Relaxed structures from a DFT study of Pd on La's site in LaAlO3 (R-3c)

They can include metastable forms and reference structures, such as a clean host or a free molecule. Learned potentials proposed many of the starting structures, and made any amorphous part.

A periodic cell (Al16La15O48Pd, charge -3), relaxed in DD-RSH-CAM:
80
Lattice="-5.3688 3.0997 8.7405 -5.3688 -3.0997 -8.7405 0 -6.1993 8.7405" pbc="T T T"
Al -5.364 -3.106 -8.711
Pd -5.373 -3.132 -5.472
Al -5.373 -6.178 -4.383
Al -8.016 -1.567 -4.386
O -5.217 -4.731 -3.176
O -6.83 -2.405 -3.182
O -4.015 -2.17 -3.164
Al -5.363 -3.107 -2.221
La -5.379 -6.202 -1.096
O -6.644 -4.023 -1.099
O -3.955 -3.745 -1.07
La -8.046 -1.552 -1.096
O -5.532 -1.565 -1.075
La -2.67 -1.565 -1.093
O -5.218 -7.673 0.977
O -9.384 -0.928 0.981
O -1.466 -0.698 0.992
O -6.794 -5.556 1.07
O -4.107 -5.266 1.115
O -7.862 -3.094 1.089
La -5.367 -3.11 1.091
O -2.505 -3.122 1.07
O -4.1 -0.94 1.089
O -6.756 -0.628 1.095
Al -5.371 -6.238 2.196
Al -2.65 -1.55 2.193
Al -8.072 -1.535 2.195
O -3.966 -2.491 3.247
O -6.724 -6.976 3.259
O -3.911 -6.78 3.282
La -8.031 -4.685 3.277
O -5.539 -4.651 3.279
La -2.666 -4.63 3.275
O -9.285 -2.541 3.261
O -1.356 -2.352 3.284
O -6.622 -2.204 3.277
O -8.042 -0.014 3.283
La -5.399 -0.005 3.274
O -2.92 -0.015 3.282
Al -5.364 -3.108 4.375
Al -8.071 1.52 4.354
La -5.363 -6.31 5.39
O -2.485 -6.205 5.444
O -9.477 -4.036 5.442
O -5.138 -1.552 5.449
La -8.137 -1.51 5.391
La -2.593 -1.506 5.39
O -7.876 -6.179 5.465
O -4.12 -4.061 5.452
O -6.8 -3.686 5.482
O -1.424 -3.746 5.49
O -6.759 0.624 5.463
O -4.094 0.931 5.47
Al -2.694 -4.666 6.554
Al -8.05 -4.641 6.557
Al -5.352 -0.018 6.554
O -9.325 -5.577 7.614
O -3.941 -5.606 7.624
O -1.267 -5.299 7.639
La -5.363 -3.103 7.646
O -6.628 -0.958 7.621
O -5.528 1.532 7.64
O -6.621 -5.268 7.657
O -8.253 -3.116 7.655
O -2.879 -3.118 7.658
O -3.942 -0.629 7.655
Al -5.351 -6.199 8.734
Al -8.05 -1.574 8.734
Al -2.696 -1.551 8.737
O -5.136 -4.648 9.82
O -6.802 -2.516 9.819
O -4.119 -2.141 9.849
La -8.136 -4.712 9.898
La -2.594 -4.711 9.902
La -5.359 0.094 9.899
Al -5.364 -3.108 10.915
O -6.623 -4.025 12.003
O -3.963 -3.738 12.034
O -5.54 -1.581 12.032
La -5.365 -3.112 14.199

A periodic cell (Al16La15O48Pd, charge -1), relaxed in DD-RSH-CAM with forces of up to 0.13 eV/Å left:
80
Lattice="-5.3688 3.0997 8.7405 -5.3688 -3.0997 -8.7405 0 -6.1993 8.7405" pbc="T T T"
Pd -4.991 -3.754 -5.465
Al -8.013 -1.562 -4.394
Al -2.742 -1.549 -4.355
O -5.203 -4.468 -3.515
O -6.836 -2.306 -3.136
O -4.068 -2.028 -3.129
Al -5.354 -3.055 -2.232
O -6.6 -4.093 -1.181
O -3.924 -3.855 -1.2
La -5.37 -6.211 -1.065
La -8.039 -1.554 -1.126
La -2.679 -1.553 -1.097
O -5.504 -1.645 -0.944
Al -5.377 -0.004 0.002
Al -0.046 0.01 0.04
O -5.321 -7.627 0.94
O -7.93 -2.993 0.931
O -1.575 -0.587 0.937
O -2.571 -3.051 1.014
O -6.793 -5.427 1.148
O -4.114 -5.259 1.089
La -5.351 -3.124 1.083
O -6.894 -0.534 1.117
O -4.194 -0.867 1.205
O -9.629 -0.831 1.32
Al -5.38 -6.241 2.204
Al -8.03 -1.604 2.188
Al -2.655 -1.499 2.164
O -1.118 -2.137 3.121
O -3.91 -6.832 3.214
O -6.545 -2.218 3.16
O -6.699 -6.999 3.273
La -7.99 -4.755 3.272
O -5.442 -4.672 3.342
La -2.704 -4.677 3.273
O -9.155 -2.748 3.275
O -3.84 -2.506 3.308
La -5.334 0.01 3.276
O -2.865 -0.033 3.337
O -8.322 -0.104 3.427
Al -10.704 -3.147 4.362
Al -5.343 -3.094 4.369
O -2.52 -6.097 5.344
La -5.388 -6.237 5.416
O -8.01 -6.126 5.401
O -6.828 -3.69 5.445
O -1.456 -3.589 5.434
O -5.259 -1.497 5.368
La -2.648 -1.478 5.414
La -8.039 -1.563 5.482
O -6.806 0.699 5.533
O -4.118 0.932 5.466
O -4.144 -3.954 5.563
O -9.55 -3.927 5.621
Al -2.677 -4.644 6.547
Al -8.055 -4.658 6.579
Al -5.354 -0.02 6.55
O -6.578 -5.382 7.528
O -1.193 -5.354 7.492
O -3.917 -0.748 7.547
O -3.906 -5.638 7.643
La -5.339 -3.141 7.645
O -6.602 -0.972 7.643
O -9.267 -5.635 7.727
O -8.133 -3.186 7.748
O -2.786 -3.197 7.764
O -5.439 1.467 7.751
Al -8.045 -1.573 8.741
Al -2.676 -1.554 8.713
O -5.241 -4.585 9.725
La -5.372 -0.027 9.814
La -8.146 -4.652 9.883
La -2.651 -4.654 9.879
O -6.811 -2.396 9.919
O -4.123 -2.13 9.85
Al -5.389 -3.12 10.921
O -6.654 -4.13 11.977
O -3.975 -3.822 11.951
O -5.548 -1.642 12.131
La -5.364 -3.132 14.207

A periodic cell (Al16La15O48Pd, charge -2, net moment 1 μB), relaxed in HSE06:
80
Lattice="-5.3688 3.0997 8.7405 -5.3688 -3.0997 -8.7405 0 -6.1993 8.7405" pbc="T T T"
Al -5.373 -3.096 -8.717
Pd -5.181 -3.434 -5.462
Al -5.373 -6.185 -4.368
Al -8.015 -1.559 -4.381
Al -2.72 -1.556 -4.374
O -6.789 -2.454 -3.262
O -4.015 -2.191 -3.16
O -5.17 -4.742 -3.134
Al -5.366 -3.092 -2.203
La -5.379 -6.194 -1.072
O -6.666 -3.967 -1.095
La -8.049 -1.541 -1.106
O -5.57 -1.496 -1.125
La -2.689 -1.537 -1.088
O -3.988 -3.681 -0.984
Al -8.059 -4.639 0.003
O -6.764 -5.596 1.012
O -9.406 -0.984 0.956
O -4.089 -0.975 1.039
O -1.451 -0.712 0.991
O -5.207 -7.741 1.081
O -4.074 -5.333 1.107
La -5.357 -3.109 1.093
O -6.76 -0.64 1.122
O -2.486 -3.164 1.185
O -7.827 -3.132 1.163
Al -5.376 -6.235 2.203
Al -8.06 -1.538 2.19
Al -2.657 -1.521 2.195
O -5.556 -4.568 3.192
O -8.263 0.061 3.216
O -2.931 0.068 3.202
O -6.728 -6.949 3.275
La -8.039 -4.669 3.283
La -2.7 -4.633 3.286
O -9.296 -2.505 3.275
O -3.957 -2.414 3.295
La -5.372 0.026 3.277
O -3.963 -6.722 3.365
O -6.646 -2.1 3.361
O -1.295 -2.115 3.351
Al -5.365 -3.091 4.382
La -5.375 -6.283 5.423
O -9.471 -4.082 5.393
O -4.105 -4.098 5.396
La -8.091 -1.527 5.434
La -2.627 -1.504 5.425
O -6.746 0.577 5.371
O -7.87 -6.232 5.544
O -2.467 -6.239 5.518
O -6.783 -3.754 5.461
O -1.423 -3.758 5.452
O -4.071 0.867 5.466
O -5.146 -1.605 5.555
Al -8.057 -4.637 6.56
Al -2.697 -4.645 6.552
Al -5.363 -0.002 6.557
O -9.345 -5.513 7.644
O -3.967 -5.535 7.644
O -8.262 -3.035 7.564
O -2.896 -3.04 7.575
O -6.665 -0.862 7.645
O -5.557 1.61 7.551
O -6.659 -5.212 7.732
O -1.292 -5.224 7.693
La -5.369 -3.095 7.653
O -3.983 -0.566 7.742
Al -5.363 -6.184 8.75
Al -8.052 -1.555 8.744
O -6.765 -2.539 9.743
La -8.12 -4.678 9.871
O -5.126 -4.686 9.9
La -2.609 -4.684 9.878
O -4.084 -2.194 9.854
La -5.367 0.044 9.864
Al -5.375 -3.096 10.919
O -5.601 -1.496 11.946
O -6.676 -3.983 11.993
O -4.008 -3.674 12.114
La -5.364 -3.113 14.206

A periodic cell (Al16La15O48Pd, charge -2, net moment 1 μB), relaxed in DD-RSH-CAM:
80
Lattice="-5.3688 3.0997 8.7405 -5.3688 -3.0997 -8.7405 0 -6.1993 8.7405" pbc="T T T"
Al -5.373 -3.095 -8.716
Pd -5.193 -3.409 -5.462
Al -5.373 -6.185 -4.37
Al -8.016 -1.558 -4.379
Al -2.718 -1.557 -4.374
O -6.791 -2.449 -3.256
O -4.013 -2.2 -3.164
O -5.181 -4.738 -3.139
Al -5.366 -3.092 -2.203
La -5.377 -6.194 -1.072
O -6.666 -3.962 -1.092
La -8.048 -1.54 -1.106
O -5.56 -1.495 -1.126
La -2.689 -1.535 -1.089
O -3.987 -3.687 -0.99
O -6.764 -5.591 1.015
O -9.405 -0.976 0.959
O -4.085 -0.967 1.04
O -1.446 -0.72 0.993
O -5.213 -7.737 1.075
O -4.073 -5.335 1.104
La -5.36 -3.109 1.094
O -6.758 -0.649 1.118
O -2.494 -3.162 1.179
O -7.839 -3.133 1.162
Al -5.376 -6.234 2.201
Al -8.061 -1.538 2.191
Al -2.658 -1.523 2.195
O -5.55 -4.571 3.197
O -8.237 0.058 3.22
O -2.922 0.065 3.208
O -6.732 -6.942 3.276
La -8.038 -4.667 3.282
La -2.697 -4.631 3.286
O -9.299 -2.498 3.276
O -3.963 -2.409 3.294
O -1.304 -2.135 3.347
La -5.374 0.026 3.278
O -3.963 -6.73 3.359
O -6.649 -2.11 3.359
Al -5.366 -3.092 4.382
La -5.373 -6.286 5.421
O -9.466 -4.074 5.395
O -4.1 -4.09 5.397
La -8.09 -1.53 5.435
La -2.63 -1.506 5.427
O -6.745 0.582 5.379
O -7.876 -6.229 5.543
O -2.478 -6.24 5.519
O -6.779 -3.76 5.462
O -1.417 -3.765 5.454
O -4.071 0.864 5.466
O -5.155 -1.603 5.551
Al -8.057 -4.637 6.561
Al -2.697 -4.645 6.552
Al -5.362 -0.002 6.558
O -9.347 -5.509 7.644
O -3.972 -5.524 7.646
O -8.254 -3.037 7.567
O -2.888 -3.041 7.575
O -6.665 -0.859 7.646
O -5.55 1.607 7.557
O -6.662 -5.217 7.731
O -1.296 -5.231 7.692
La -5.367 -3.091 7.652
O -3.983 -0.571 7.739
Al -5.364 -6.185 8.749
Al -8.052 -1.554 8.744
Al -2.69 -1.54 8.742
O -6.764 -2.534 9.747
O -4.082 -2.203 9.849
La -8.121 -4.679 9.874
O -5.138 -4.687 9.899
La -2.609 -4.687 9.88
La -5.367 0.04 9.863
Al -5.374 -3.096 10.919
O -5.588 -1.498 11.947
O -6.675 -3.974 11.997
O -4.006 -3.679 12.108
La -5.366 -3.113 14.206

A periodic cell (Al16La15O48Pd, charge -2, atomic moments summing to 1 μB), relaxed in r2SCAN:
80
Lattice="-5.3688 3.0997 8.7405 -5.3688 -3.0997 -8.7405 0 -6.1993 8.7405" pbc="T T T"
Al -5.375 -3.097 -8.719
Pd -5.188 -3.435 -5.469
Al -8.018 -1.563 -4.388
Al -2.723 -1.555 -4.38
O -6.777 -2.441 -3.277
O -4.004 -2.223 -3.171
O -5.201 -4.749 -3.134
Al -5.369 -3.095 -2.213
La -5.378 -6.198 -1.077
O -6.683 -3.939 -1.098
La -8.051 -1.545 -1.114
O -5.545 -1.495 -1.138
La -2.69 -1.54 -1.092
O -4.003 -3.703 -0.992
O -9.394 -0.968 0.945
O -6.752 -5.579 1.007
O -4.082 -0.957 1.032
O -1.44 -0.741 0.986
O -5.234 -7.75 1.086
O -4.063 -5.364 1.096
La -5.362 -3.109 1.087
O -6.753 -0.67 1.111
O -2.518 -3.165 1.185
O -7.86 -3.138 1.161
Al -5.377 -6.238 2.198
Al -8.065 -1.54 2.182
Al -2.663 -1.521 2.188
O -5.532 -4.569 3.184
O -8.242 0.062 3.207
O -2.912 0.069 3.193
O -6.741 -6.931 3.271
La -8.041 -4.669 3.278
La -2.702 -4.638 3.277
O -9.309 -2.483 3.273
O -3.971 -2.387 3.294
O -1.306 -2.128 3.346
La -5.373 0.024 3.271
O -3.976 -6.741 3.361
O -6.662 -2.122 3.353
Al -5.369 -3.094 4.376
Al -0.006 -3.087 4.368
La -5.381 -6.281 5.419
O -9.46 -4.064 5.386
O -4.095 -4.077 5.39
O -6.773 -3.787 5.449
O -1.413 -3.785 5.441
La -8.096 -1.526 5.427
La -2.634 -1.504 5.423
O -6.738 0.598 5.365
O -7.9 -6.24 5.541
O -2.497 -6.243 5.518
O -4.06 0.836 5.457
O -5.183 -1.609 5.551
Al -2.699 -4.645 6.546
Al -8.058 -4.64 6.553
Al -5.368 -0.004 6.552
O -5.532 1.612 7.545
O -9.359 -5.484 7.644
O -3.982 -5.508 7.643
La -5.369 -3.098 7.644
O -8.233 -3.033 7.554
O -2.87 -3.04 7.566
O -6.682 -0.833 7.642
O -6.674 -5.234 7.725
O -1.306 -5.246 7.689
O -4 -0.591 7.737
Al -5.368 -6.186 8.743
Al -8.054 -1.553 8.738
Al -2.693 -1.543 8.737
O -6.754 -2.517 9.736
O -4.069 -2.227 9.846
La -8.123 -4.676 9.865
O -5.162 -4.69 9.897
La -2.616 -4.684 9.869
La -5.374 0.046 9.857
Al -5.377 -3.096 10.913
O -5.575 -1.492 11.936
O -6.691 -3.955 11.991
O -4.02 -3.697 12.107
La -5.367 -3.113 14.202
